| Crystal | Symmetry | System | Theory | Theoretical minimum direct band gap [eV] | measured |
|---|---|---|---|---|---|
| HfSiO4 | Cmmm | - | r²SCAN | 2.512 | - |
| GaS | R-3m | sheet, 3 layers | HSE06@PBE | 2.635 | GaS (3-layer polytype, R-3m): band gap = 2.55 eV (film, room-temperature photoluminescence) |